First-principles data

At the PBE+D3(BJ) level, In3GaAs4 [Cm] shows a V/N of 27.4 Å^3/atom.

According to GGA-PBE, WTiV2O8 [Pm] has a total magnetic moment per atom of 0.26 μB/atom.

At the GGA-PBEsol level, the (100) PtPdSi surface [#119] (10.1 Å film) shows a WF of 5.13 eV.

According to GGA-PBEsol, a neutral N vacancy defect (v_N) (site 3 of 3) in Ti3Hf2C2N3 [#160] (40-atom cell, from the pure elements) (remark: doubtful) has a formation enthalpy of 3.12 eV.

According to SevenNet-0 (machine-learned potential), the (100) Nb3Co8 surface [#12] (8.0 Å film) has an E_surf of 2.22 J m-2.

According to LDA, an isolated sheet of HfSeTe [#156] (1 layer) has a WF of 5.05 eV.

According to PBE+D3(BJ), Sc substituting for Mo in 2H-MoS2 [P63/mmc] (under +0.75% of biaxial strain in the (0001) plane, 1 in 8) has a length of lattice vector a of 3.173 Å, a unit-cell edge length c of 11.98 Å, a mean distance between the dopant and its 6 nearest neighbours of 2.467 Å and a volumetric strain based on volume per atom of -0.671 %.

According to LAK, C-site B (B_C) (site 1 of 2) in 4H-silicon carbide (1 in 16) (remark: doubtful: it includes the strain energy of another functional's geometry) has a ΔE_sub of 2.48 eV.

According to HSE06@PBE, the (100) KMgSb surface [#129] (9.7 Å film) has a calculated band gap of 1.51 eV.

According to PET-OMAD-S (machine-learned potential), In8AsP3Sb4 [P3m1] has a Hill-averaged shear modulus GH of 21.26 GPa, a Young's modulus (Voigt–Reuss–Hill average) of 55.69 GPa, an elastic modulus C11 of 77.44 GPa, an elastic modulus C12 of 38.70 GPa, an elastic modulus C13 of 27.06 GPa and an elastic modulus C33 of 99.48 GPa.

At the GGA-PBEsol level, Ti2NbTaAl8 [#8] shows an enthalpy of formation of -0.37 eV atom⁻¹.

According to HSE, Tl3NSe2S [#8] has a calculated band gap of 0.95 eV.

At the GGA-PBE level, Li-site Zn (Zn_Li) in Li2AuP [#194] (1 in 16) shows a DOS within ~0.4 eV of EF of 0.133 states/eV per atom.

According to GGA-PBE, the (10-10) Ta5NbN6 surface [#189] (4.5 Å film) has a WF of 4.62 eV.

At the SevenNet-l3i5 (machine-learned potential) level, CoNi2Si6 [#71] shows a V/N of 13.1 Å^3/atom.

At the GGA-PBE level, Cu substituting for Zn in MgZnSe2 [P63mc] (12.5% Cu) (remark: doubtful: the moment doesn't fit the electron count, so bands are partly filled on this k-mesh) shows a total magnetization of the cell of 0.560 μ_B and a largest atomic spin magnetic moment of 0.187 μ_B.

At the GGA-PBEsol level, CsRbSiAs2 [Ima2] shows a calculated max. energy gap near EF of 0.985 eV and a calculated HOMO-LUMO energy gap ΔEHL of 0.985 eV.

When LiAlO2 (P41212) is measured, the formation enthalpy is -1190 kJ/mol, or -3.08 eV/atom (298 K, Kubaschewski's thermochemical tables). At the GGA-PBE level, γ-lithium metaaluminate (remark: doubtful: it includes the strain energy of another functional's geometry) shows an enthalpy of formation of -2.72 eV atom⁻¹.

According to r²SCAN, the (010) zinc germanium nitride surface [#14] (9.6 Å film) has an E_vac − E_VBM of 6.04 eV.

At the r²SCAN+D3(BJ) level, an isolated sheet of GaAlO3 [#160] (2 layers) (remark: doubtful) shows a WF of 8.84 eV.

According to PBE0@PBE, a (10-10)-cut slab of gallium(III) nitride (about 8 Å thick) has a calculated band gap of 3.56 eV.

At the revPBE level, the (111) fluorite-type cobalt disilicide surface [#225] (15.3 Å film) shows a DOS within ~0.2 eV of EF of 0.463 states/eV per atom.

According to SevenNet-0 (machine-learned potential), the (100) AgCuIn4 surface [#97] (13.5 Å film) has an E_surf of 0.39 J m-2.

According to r²SCAN, the (001) B20 iron monosilicide surface (8.8 Å film) (remark: doubtful) has a WF of 4.45 eV.